DFT results

[DFT-r2SCAN] FePd2Zn (I4/mmm), 90° spin-spiral state: theoretical E_gap = 0.00 eV
[DD-RSH-CAM] AgBC4N4 (P-43m): theoretical E_gap = 8.64 eV
[MACE-MPA-0+D3(BJ) (machine-learned potential)] 4H-S2Sn, +1% [11-20] uniaxial strain: strain energy = 0.844 meV per atom, applied uniaxial stress (σ > 0 for tension) = 1.208 GPa
[PET-OMAD-S (machine-learned potential)] NiAg8In5 (Amm2): atomic volume = 17.9 Å³/atom
[DFT-r2SCAN] HfTi3O8 (Cm), +2% biaxial strain in the (001) plane, other dimensions held: average nearest-neighbor distance ⟨dNN⟩ = 1.952 Å, shortest bond length from O to its first coordination sphere = 1.905 Å, first-shell O bond distance (max.) = 2.124 Å
[DFT (LDA)] C2Mn2Y (I4/mmm), (110)-layered antiferromagnetic order: D(E) averaged from about 0.4 eV below to about 0.4 eV above EF = 0.883 states/eV per atom, largest local magnetic moment (spin contribution) = 0.000 Bohr magnetons
[PET-OMAD-S+D3(BJ) (machine-learned potential)] BaIn2O4 (R-3m), shear strain of +5.4% between the [1-100] and [11-20] directions: strain energy = 2.365 meV per atom, shearing stress = 0.862 GPa
[DFT-HSE06] CrI6LiRb2 (P-3m1), -0.75% (0001) biaxial strain: net magnetic moment μ = 0.30 μB/atom
[AM05] CsMnO4Rb2 (I-42m), at p = 1.5 GPa: largest local magnetic moment (spin contribution) = 1.534 Bohr magnetons
[MS2] Cu3GeMg2 (P6_3/mmc): D(E) averaged from about 0.4 eV below to about 0.4 eV above EF = 0.227 states/eV per atom
[DFT-HSE06] chalcopyrite As2GeZn: theoretical E_gap = 1.05 eV [measured: band gap 1.15 eV (chalcopyrite, 300 K)]
[HSE03] chalcopyrite AgAlSe2 (I-42d): theoretical lowest direct band-gap energy E_dir = 2.123 eV, median photon energy hν for optical transitions = 6.263 eV [measured: band gap 2.55 eV]
[MACE-MPA-0 (machine-learned potential)] V3RuNi3Si5 (R3m): bulk elastic modulus = 126 GPa
[rVV10] C16H4I4N4 (P-1), at p = 1.5 GPa (remark: doubtful): conduction-band effective mass = 2.81 mₑ
[DFT-r2SCAN] Si8Ta6VZr3 (P1): theoretical E_gap = 0.00 eV
[DFT-r2SCAN] Ba4O8SbY (Cmmm): hole conductivity effective mass (directional harmonic mean) = 3.146 mₑ